First-principles data

Hf3V2Se9Te (P3m1) | r2SCAN+rVV10 | energy of formation -1.20 eV per atom
CdI2-type SnSe2 | r2SCAN+D3(BJ) (remark: without LO-TO splitting) | top optical phonon 251 cm⁻¹
tetragonal Ga8 Ru1 U2 (P4/mmm, #123), +2.4% uniaxial strain along [001] | DFT (PBEsol) (remark: not the ground state) | volume 18.0 Å³ per atom [experimental value: unstrained Ga8 Ru1 U2 (P4/mmm): volume 18.53 Å³/atom (diffraction)]
InAl5NAs5 (Pmm2) | SevenNet-l3i5+D3(BJ) (machine-learned potential) | lowest optical phonon at the zone centre (negative if imaginary) 51.02 cm⁻¹
Nb3Co3Al2 (R32) | DFT (PBEsol) | volume 13.9 Å³ per atom
hexagonal Mo1 Se2 (P-6m2, #187), at 1 GPa | HSE06+D3 | lattice constant a 3.252 Å | lattice constant c 19.83 Å | density 6.966 g/cm³ | mean distance to the nearest neighbour 2.502 Å | shortest distance from Mo to its first shell of neighbours 2.502 Å | longest distance from Mo to its first shell of neighbours 2.502 Å [experimental value: Mo1 Se2 (2H, P63/mmc) at ambient pressure: density 6.9 g/cm³]
Zr4N2O5 (I4cm) | hybrid DFT (HSE06) | energy of formation -3.00 eV per atom
1T-HfTe2 (P-3m1, #164), -1.6% uniaxial strain along [11-20] | DFT-LDA | volume 27.6 Å³ per atom
orthorhombic Ba1 Ca1 O6 Ru2 (Pmn2_1, #31), at 7.5 GPa | DFT (PBEsol) | volume 11.5 Å³ per atom
rhombohedral Ir3 O8 Ta1 (R-3, #148) | MS0 | calculated band gap 0.00 eV
Nb3MoC4 (R-3m) | DFT (PBEsol) | bulk modulus 330 GPa
La5Ag4Cd (P4/mmm) | OFR2 | calculated band gap 0.00 eV
triclinic Ba1 Rb2 S4 Zn2 (P1, #1) | hybrid DFT (HSE06) | calculated band gap 2.95 eV
tetragonal Ca1 Sr1 Te4 (P4/nbm, #125) | hybrid DFT (HSE06) | volume 33.1 Å³ per atom
trigonal B2 F8 Sr1 (P-3m1, #164) | DD-r2SCANH | calculated band gap 14.35 eV
orthorhombic Ag2 S2 Se1 Si1 (Imm2, #44) | PET-OMAD-S (machine-learned potential) (remark: without LO-TO splitting) | top optical phonon 552 cm⁻¹
tetragonal Fe1 Nb3 (P4/mmm, #123) | v2-sregTM | net moment 0.15 μB per atom
rutile VO2 (P42/mnm), +3.6% shear strain between [110] and [001] | DFT (PBEsol) | calculated band gap 0.00 eV [experimental value: unstrained VO2 (P21/c): band gap 0.6 eV (298 K)]
Ti2RuCoSb2 (R3m) | SevenNet-0 (machine-learned potential) | volume 18.4 Å³ per atom
InSc4N5 (I4/m) | PET-MAD-S 1.6 (machine-learned potential) (remark: without LO-TO splitting) | top optical phonon 548 cm⁻¹
hexagonal C1 Cr1 Ti1 Zr1 (P-6m2, #187) | DFT (PBEsol) | volume 14.0 Å³ per atom
MnCo (Pm-3m), +4.5% uniaxial strain along [001], other dimensions held | DFT (PBEsol) | density of states within about 0.2 eV of the Fermi level 0.928 states/eV per atom | mean Fermi velocity 3.086 10⁵ m/s | spin polarisation near the Fermi level 82.14 % | largest spin moment on one atom 2.812 μB | magnetocrystalline anisotropy (positive for an easy axis) 0.024 meV/atom | magnetocrystalline anisotropy per volume (positive for an easy axis) 0.334 MJ/m³
tetragonal Pb5 S1 Se3 Te1 (I4mm, #107) | LAK | calculated band gap 0.85 eV
Sr2NiPtO6 (P-3m1), on the lattice of Ba2NiPtO6 | hybrid DFT (HSE06) | calculated smallest direct gap 2.552 eV | hole mass (harmonic mean over directions) 1.943 m_e
Sn3CdS4 (P-43m) | AM05 | calculated band gap 0.17 eV
cubic Ag1 B1 C4 N4 (P-43m, #215), +0.8% biaxial strain in the (001) plane | r2SCAN+rVV10 | calculated smallest direct gap 4.687 eV
trigonal Ni12 Si7 Ta2 (P-3, #147) | hybrid DFT (HSE06) (remark: doubtful: it includes the strain energy of another functional's geometry) | energy of formation -0.54 eV per atom
UO2Br (Cmcm), +1.6% uniaxial strain along [100] | rVV10 | largest spin moment on one atom 0.878 μB | energy relative to the unstrained cell 5.485 meV/atom | uniaxial stress, positive in tension 5.108 GPa
trigonal Au1 In2 Ni1 (P3m1, #156) | DFT-LDA | density of states within about 0.2 eV of the Fermi level 0.489 states/eV per atom
monoclinic Al2 Au1 Pd1 (C2/m, #12) | DFT (r2SCAN) | energy of formation -0.60 eV per atom
trigonal Mo1 Se2 Te2 Ti1 (P3m1, #156), +2.4% biaxial strain in the (0001) plane, other dimensions held | vdW-DF-cx (remark: doubtful: the average over energy may be far from the value at the Fermi level itself, and can even change the other way) | density of states within about 0.2 eV of the Fermi level 0.343 states/eV per atom
trigonal Mg2 O4 Si1 (P-3m1, #164), -2.25% uniaxial strain along [1-100] | hybrid DFT (HSE06) | onset of strong absorption (10 per μm) 7.797 eV | reflectance at 589 nm 5.418 % | refractive index at 589 nm 1.607 | extinction coefficient at 589 nm 0.000 | refractive index at 193 nm 1.761 | extinction coefficient at 193 nm 0.000 [experimental value: unstrained Mg2 O4 Si1 (forsterite, Pnma): refractive index 1.63 (at 589 nm, single listed value)]